Experiment gives SnO2 (P42/mnm) a formation enthalpy of -579 kJ/mol, or -2 eV/atom (298 K). Within SevenNet-0+D3(BJ) (machine-learned potential), rutile SnO2 (P42/mnm) is found to have a formation energy from the elements of -1.80 eV/atom.

Experiment gives unstrained Cu2HgSnSe4 (I-42m) a volume of 24.25 Å³/atom (diffraction). Within rSCAN, stannite Cu2HgSnSe4 (under uniaxial strain of +4.5% in the [001] direction) is found to have an atomic volume of 24.9 Å³/atom.

cubic Ba2ZrHfO6 (Fm-3m) was studied in MS2, where its atomic volume equals 14.6 Å³/atom.

monoclinic Co10Pd5Ni (Pm) was studied in PET-OMat-S (machine-learned potential), where its formation energy from the elements equals 0.04 eV/atom.

As measured, VN (Fm-3m) has a formation enthalpy of -217.2 kJ/mol (298 K). Within PET-OMAD-S (machine-learned potential), hexagonal vanadium mononitride (P63/mmc) is found to have a formation energy from the elements of -1.30 eV/atom.

Within r2SCAN meta-GGA, monoclinic Ta2NbVO10 (Pm) (P = 3 GPa) is found to have a calculated minimum direct band gap of 1.916 eV.

Experiment gives GaP (F-43m) a volume of 20.24 Å³/atom (diffraction). zinc blende gallium(III) phosphide was studied in r2SCAN meta-GGA, where its atomic volume equals 20.2 Å³/atom.

Ba3B2As4 (P212121) was studied in DFT (PBEsol), where its calculated energy gap equals 1.33 eV.

Within DFT (PBE), PbTiSb2 (R3m) (-3.6% uniaxial strain along [0001]) is found to have a unit cell dimension a of 4.690 Å, a unit-cell edge length c of 22.81 Å, a density ρ of 5.717 g/cc, a mean NN distance of 2.748 Å, a minimum first-shell coordination distance d_min of Sb of 2.606 Å and a largest Sb–ligand distance in the first coordination shell of 2.743 Å.

Pb2RuTiO6 (I4/m) was studied in DFT (PBEsol), where its density ρ equals 9.070 g/cc, its mean NN distance equals 2.100 Å, its unit cell dimension a equals 5.535 Å, its unit-cell edge length c equals 7.879 Å and its average distance from the Ti site to its 6 nearest neighbors equals 1.963 Å.

Within DFT (PBEsol), hexagonal ZrMoN2 (P-6m2) (-2% isotropic strain within the (10-10) plane) is found to have an atomic volume of 10.5 Å³/atom.

Within DFT-LDA, rhombohedral Li2TaNbO6 (R3) (under uniaxial strain of +2.4% in the [0001] direction) is found to have an electron band mass of 1.10 m_0.

Within DFT (PBEsol), cubic PtLiSi (F-43m) (+3% biaxial strain parallel to (001), zero out-of-plane strain) (remark: without LO-TO splitting) is found to have a highest Γ-point phonon frequency of 409 cm⁻¹.

Within r2SCAN meta-GGA, tetragonal NaLaZr2O6 (I-42m) is found to have a unit cell dimension a of 5.701 Å, a unit-cell edge length c of 8.346 Å, a density ρ of 5.391 g/cc and a mean NN distance of 2.182 Å.

trigonal Mo4SSe5Te2 (P3m1) (-0.8% isotropic strain within the (0001) plane) was studied in PBE0@PBE, where its calculated energy gap equals 1.40 eV.

Within DFT (PBE), trigonal PbTiCSn (P3m1) is found to have an atomic volume of 21.5 Å³/atom.